Computed values

compound & symmetry & case & functional & remark & volume [Å³/atom] & measured \\
\hline
Co$_3$Ni$_2$Si$_{10}$ (cobalt nickel silicide) & R$\bar{3}$m & -3% biaxial strain in the (11-20) plane & LDA & - & 12 & - \\
Li3Ag3Sn2 & R3m & +0.5% uniaxial strain along [1-100] & r²SCAN & - & 18 & - \\
Co$_{21}$In$_2$Ge$_6$ (cobalt indium germanide) & Fm$\bar{3}$m & - & GGA-PBE & - & 13 & - \\
Ge$_3$Si$_3$N$_8$ & R$\bar{3}$m & - & PBE+D3(BJ) & - & 9 & - \\
GeSi3C3Sn & P3m1 & +1% uniaxial strain along [1-100] & MACE-MPA-0 (machine-learned potential) & doubtful: it relaxed to a cell whose proportions differ from the given one's by over 8% & 14 & - \\
Ta-Al compound TaAl$_3$ & P4/mmm & - & PET-OMAD-S (machine-learned potential) & - & 16 & TaAl3 (I4/mmm): volume 15.75 Å³/atom (293 K, diffraction) \\
Gd-Sm-Fe-Co compound GdSmFe$_4$Co$_{13}$ & R3m & - & PBE+U & - & 13 & - \\
Y2Sc5AlN8 & C222 & - & GGA-PBEsol & - & 12 & - \\
Sn$_6$S$_5$Se & P$\bar{3}$m1 & - & GGA-PBE & - & 25 & - \\
Y$_3$AlO$_6$ (yttrium aluminum oxide) & R3 & -1.6% biaxial strain in the (0001) plane & GGA-PBEsol & - & 12 & - \\
Bi$_4$NiGa$_7$O$_{18}$ (bismuth nickel gallium oxide) & P2 & - & PBE+U & - & 14 & - \\
CdZnGa$_4$O$_8$ (cadmium zinc gallium oxide) & F$\bar{4}$3m & - & GGA-PBEsol & - & 11 & - \\